{"formula": "chalcopyrite AgGaSe2", "sg": "I-42d", "xc": "r2SCAN meta-GGA", "average volume per atom [A^3/atom]": 25, "measured": "volume 24.26 Å³/atom (diffraction)"}
{"formula": "tetragonal RuNb", "xc": "r2SCAN+rVV10", "average volume per atom [A^3/atom]": 16, "measured": "volume 15.21 Å³/atom (diffraction)"}
{"formula": "RbV4O8", "sg": "C2/m", "xc": "r2SCAN+U", "average volume per atom [A^3/atom]": 11}
{"formula": "VYO3", "sg": "Pnma", "xc": "r2SCAN+rVV10", "average volume per atom [A^3/atom]": 11, "measured": "volume 11.14 Å³/atom (diffraction)"}